tetragonal NpGa₃ (P4/mmm), +2.25% uniaxial strain along [110] / GGA-PBEsol (remark: not the ground state) / average volume per atom 18.6 A^3/atom
monoclinic LaMoN₃ (P2₁/m), -1% biaxial strain in the (001) plane / GAM / average volume per atom 17.1 A^3/atom
trigonal Be₃Zn₃SeTe₅ (P3m1) / GGA-PBEsol / average volume per atom 24.1 A^3/atom
MnP-type WP (Pnma) / MACE-MPA-0 (machine-learned potential) / average volume per atom 14.6 A^3/atom; vs observed: volume 14.39 Å³/atom (diffraction)